First-principles data

crystal	symmetry	system	functional	remark	result	experimental value
Bi1 Br6 Fr1	R-3, No. 148	+2.25% biaxial strain in the (11-20) plane	HSE06 hybrid DFT	-	c-axis length 9.819 Å; theoretical density 4.546 g/cc; mean nearest-neighbour distance 2.826 Å; shortest bond length from Bi to its first coordination sphere 2.660 Å; d_max from Bi to its first coordination shell 2.671 Å	-
V2GaC	P63/mmc	+2.4% uniaxial strain along [11-20]	r2SCAN meta-GGA	-	c-axis length 12.68 Å; theoretical density 6.387 g/cc; mean nearest-neighbour distance 2.175 Å; shortest bond length from V to its first coordination sphere 2.004 Å; d_max from V to its first coordination shell 2.025 Å; mean strain normal to the load axis -0.529 %	unstrained V2GaC (MAX phase, P63/mmc): a = 2.93, c = 12.84 Å; unstrained V2GaC (P63/mmc): density = 6.39 g/cm³ (theoretical density from lattice parameters)
Bi1 In4 Sb2 Se1	I-42m, No. 121	-1% biaxial strain in the (100) plane	r2SCAN meta-GGA	-	c-axis length 13.03 Å; theoretical density 5.772 g/cc; mean nearest-neighbour distance 2.813 Å; shortest bond length from Se to its first coordination sphere 2.776 Å; d_max from Se to its first coordination shell 2.776 Å; lattice strain Δd/d0 of the (100) planes 1.258 %	-
Cd1 Mg1 S5 Zn3	R3m, No. 160	-1% uniaxial strain along [1-100]	GGA-PBEsol	-	c-axis length 48.14 Å; theoretical density 3.930 g/cc; mean nearest-neighbour distance 2.347 Å; shortest bond length from S to its first coordination sphere 2.308 Å; d_max from S to its first coordination shell 2.506 Å; mean strain normal to the load axis 0.318 %	-
YRh2NiB	P4/mmm	-1% uniaxial strain along [100]	r2SCAN meta-GGA	-	c-axis length 3.983 Å; theoretical density 8.756 g/cc; mean nearest-neighbour distance 2.204 Å; shortest bond length from Y to its first coordination sphere 2.872 Å; d_max from Y to its first coordination shell 2.945 Å; mean strain normal to the load axis 0.263 %	-
NaInCl4	I-4	-	r2SCAN meta-GGA	doubtful	c-axis length 7.308 Å	-
Ba3Lu4O9	R3	+1.2% biaxial strain in the (10-10) plane	r2SCAN meta-GGA	-	c-axis length 25.16 Å; theoretical density 7.948 g/cc; mean nearest-neighbour distance 2.279 Å; shortest bond length from O to its first coordination sphere 2.160 Å; d_max from O to its first coordination shell 2.375 Å; lattice strain Δd/d0 of the (10-10) planes -0.825 %	unstrained Ba3Lu4O9 (R3): a = 6.03, c = 24.753 Å (diffraction)
BaCaF2	R-3m	+0.8% uniaxial strain along [11-20]	r2SCAN meta-GGA	-	c-axis length 18.87 Å; theoretical density 3.388 g/cc; mean nearest-neighbour distance 2.357 Å; shortest bond length from Ca to its first coordination sphere 2.246 Å; d_max from Ca to its first coordination shell 2.246 Å; mean strain normal to the load axis -0.252 %	-
Al1 In1 Zr2	P4/mmm, No. 123	+0.5% biaxial strain in the (100) plane	r2SCAN meta-GGA	-	c-axis length 8.749 Å; theoretical density 6.504 g/cc; mean nearest-neighbour distance 2.995 Å; shortest bond length from Zr to its first coordination sphere 2.972 Å; d_max from Zr to its first coordination shell 3.202 Å; lattice strain Δd/d0 of the (100) planes -0.309 %	-
Cd1 Hg1 S2	I-42d, No. 122	+1% biaxial strain in the (100) plane	HSE06 hybrid DFT	-	c-axis length 11.94 Å; theoretical density 6.054 g/cc; mean nearest-neighbour distance 2.557 Å; shortest bond length from S to its first coordination sphere 2.553 Å; d_max from S to its first coordination shell 2.569 Å; lattice strain Δd/d0 of the (100) planes -1.458 %	-
Bi1 F6 Rb1 Zn1	P312, No. 149	-	r2SCAN meta-GGA	doubtful: two programs disagree under PBEsol	c-axis length 5.894 Å	-
Ca1 Mg1 Se2	P4/mmm, No. 123	-1% biaxial strain in the (100) plane	r2SCAN meta-GGA	-	c-axis length 5.679 Å; theoretical density 3.973 g/cc; mean nearest-neighbour distance 2.839 Å; shortest bond length from Ca to its first coordination sphere 2.839 Å; d_max from Ca to its first coordination shell 2.861 Å; lattice strain Δd/d0 of the (100) planes 0.604 %	-
Fe3 N2	I4/mmm, No. 139	+1.5% uniaxial strain along [100]	r2SCAN meta-GGA	not the ground state; doubtful: the cells may be in different spin or electronic states, so their differences needn't come from the stated change	c-axis length 11.62 Å; theoretical density 6.569 g/cc; mean nearest-neighbour distance 1.934 Å; shortest bond length from Fe to its first coordination sphere 1.848 Å; d_max from Fe to its first coordination shell 2.089 Å; mean strain normal to the load axis -0.474 %	-
cadmium thiogallate (CdGa2S4)	-	-	r2SCAN meta-GGA	doubtful: two programs disagree under PBEsol	c-axis length 10.20 Å	a = 5.577, c = 10.08 Å (thiogallate)
Ag1 F6 Na1	R-3, No. 148	-	r2SCAN meta-GGA	-	c-axis length 14.63 Å; theoretical density 3.666 g/cc; mean nearest-neighbour distance 1.943 Å; shortest bond length from F to its first coordination sphere 1.890 Å; d_max from F to its first coordination shell 1.890 Å	-
LaYBi2	R-3m	-0.5% biaxial strain in the (10-10) plane	r2SCAN meta-GGA	-	c-axis length 22.34 Å; theoretical density 7.881 g/cc; mean nearest-neighbour distance 3.211 Å; shortest bond length from La to its first coordination sphere 3.293 Å; d_max from La to its first coordination shell 3.299 Å; lattice strain Δd/d0 of the (10-10) planes 0.406 %	-
Br1 H2 La1	R-3m, No. 166	-	HSE06+D3	doubtful: two programs disagree under rVV10	c-axis length 32.07 Å	-
Cu2 Ga1 In1 Se4	I-4, No. 82	+2% uniaxial strain along [110]	r2SCAN meta-GGA	-	c-axis length 11.26 Å; theoretical density 5.580 g/cc; mean nearest-neighbour distance 2.444 Å; shortest bond length from Ga to its first coordination sphere 2.441 Å; d_max from Ga to its first coordination shell 2.450 Å; mean strain normal to the load axis -0.613 %	-
Cd1 Mg1 S1 Te1	Pmm2, No. 25	-0.75% biaxial strain in the (100) plane	r2SCAN meta-GGA	-	c-axis length 6.017 Å; theoretical density 4.299 g/cc; mean nearest-neighbour distance 2.580 Å; shortest bond length from S to its first coordination sphere 2.482 Å; d_max from S to its first coordination shell 2.597 Å	-
Ba3 O9 Sr1 Ta2	P-3m1, No. 164	+2.4% biaxial strain in the (10-10) plane	HSE06 hybrid DFT	-	c-axis length 7.808 Å; theoretical density 6.927 g/cc; mean nearest-neighbour distance 2.166 Å; shortest bond length from Sr to its first coordination sphere 2.410 Å; d_max from Sr to its first coordination shell 2.459 Å; lattice strain Δd/d0 of the (10-10) planes -1.454 %	unstrained Ba3 O9 Sr1 Ta2 (P-3m1): a = 5.95, c = 7.47 Å (powder)
K2NiF4-type dibarium stannate	-	+4.5% uniaxial strain along [100]	r2SCAN meta-GGA	-	c-axis length 13.15 Å; theoretical density 6.429 g/cc; mean nearest-neighbour distance 2.231 Å; shortest bond length from Sn to its first coordination sphere 2.053 Å; d_max from Sn to its first coordination shell 2.174 Å; mean strain normal to the load axis -0.984 %	Ba2SnO4 (I4/mmm): density = 6.4 g/cm³ (nanostructure, experimental, nanocrystalline powder, hydrostatic in toluene); unstrained Ba2SnO4 (K2MgF4 type, I4/mmm): a = 4.14, c = 13.295 Å
As4 Cd1 Mg1 Si2	I-4, No. 82	-2.4% uniaxial strain along [110]	r2SCAN meta-GGA	-	c-axis length 10.98 Å; theoretical density 4.363 g/cc; mean nearest-neighbour distance 2.417 Å; shortest bond length from Mg to its first coordination sphere 2.585 Å; d_max from Mg to its first coordination shell 2.602 Å; mean strain normal to the load axis 0.762 %	-
Al2 As3 Ga4 P3	P-4m2, No. 115	+3% uniaxial strain along [100]	r2SCAN meta-GGA	-	c-axis length 16.45 Å; theoretical density 4.114 g/cc; mean nearest-neighbour distance 2.404 Å; shortest bond length from As to its first coordination sphere 2.437 Å; d_max from As to its first coordination shell 2.463 Å; mean strain normal to the load axis -0.688 %	-
O6 Sc1 Y3	R-3, No. 148	+2% uniaxial strain along [11-20]	r2SCAN meta-GGA	-	c-axis length 10.85 Å; theoretical density 4.766 g/cc; mean nearest-neighbour distance 2.153 Å; shortest bond length from Sc to its first coordination sphere 2.101 Å; d_max from Sc to its first coordination shell 2.163 Å; mean strain normal to the load axis -0.633 %	-
Cd4 Hg1 Se1 Te4	I-4, No. 82	+2.4% uniaxial strain along [110]	HSE06 hybrid DFT	-	c-axis length 6.396 Å; theoretical density 6.019 g/cc; mean nearest-neighbour distance 2.762 Å; shortest bond length from Se to its first coordination sphere 2.684 Å; d_max from Se to its first coordination shell 2.691 Å; mean strain normal to the load axis -0.857 %	-
delafossite YCuO2	R-3m	+2% uniaxial strain along [11-20]	r2SCAN meta-GGA	-	c-axis length 16.92 Å; theoretical density 4.950 g/cc; mean nearest-neighbour distance 1.925 Å; shortest bond length from Y to its first coordination sphere 2.277 Å; d_max from Y to its first coordination shell 2.298 Å; mean strain normal to the load axis -0.480 %	unstrained YCuO2 (delafossite, R-3m): a = 3.533, c = 17.136 Å
As2Te2Se	P21/m	-	r2SCAN meta-GGA	doubtful	c-axis length 12.73 Å; interaxial angle β in the conventional cell 91.19 degrees	-
BaS2	I4/mmm	-	GGA-PBEsol	doubtful	c-axis length 9.034 Å	-
scheelite-type lutetium vanadate	-	-1.2% biaxial strain in the (110) plane	r2SCAN meta-GGA	-	c-axis length 10.86 Å; theoretical density 7.183 g/cc; mean nearest-neighbour distance 1.815 Å; shortest bond length from V to its first coordination sphere 1.716 Å; d_max from V to its first coordination shell 1.729 Å; lattice strain Δd/d0 of the (110) planes 1.169 %	unstrained LuVO4 (zircon type, I41/amd): density = 6.23 g/cm³
In2CoNiSb2	R3m	+1% biaxial strain in the (10-10) plane	r2SCAN meta-GGA	-	c-axis length 21.63 Å; theoretical density 8.241 g/cc; mean nearest-neighbour distance 2.660 Å; shortest bond length from Co to its first coordination sphere 2.647 Å; d_max from Co to its first coordination shell 2.680 Å; lattice strain Δd/d0 of the (10-10) planes -0.897 %	-
chalcopyrite copper aluminum selenide	I-42d, No. 122	+1% biaxial strain in the (100) plane	r2SCAN meta-GGA	-	c-axis length 11.16 Å; theoretical density 4.735 g/cc; mean nearest-neighbour distance 2.414 Å; shortest bond length from Cu to its first coordination sphere 2.427 Å; d_max from Cu to its first coordination shell 2.428 Å; lattice strain Δd/d0 of the (100) planes -1.192 %	unstrained CuAlSe2 (chalcopyrite, I-42d): a = 5.617, c = 10.92 Å (298 K), density = 4.7 g/cm³
L10 AuCu	P4/mmm	-2% uniaxial strain along [100]	r2SCAN meta-GGA	-	c-axis length 3.582 Å; theoretical density 14.94 g/cc; mean nearest-neighbour distance 2.694 Å; shortest bond length from Au to its first coordination sphere 2.694 Å; d_max from Au to its first coordination shell 2.937 Å; mean strain normal to the load axis 0.878 %	unstrained AuCu (tetra-auricupride, P4/mmm): density = 15.03 g/cm³; unstrained AuCu (P4/mmm): a = 2.8, c = 3.67 Å (X-ray diffraction)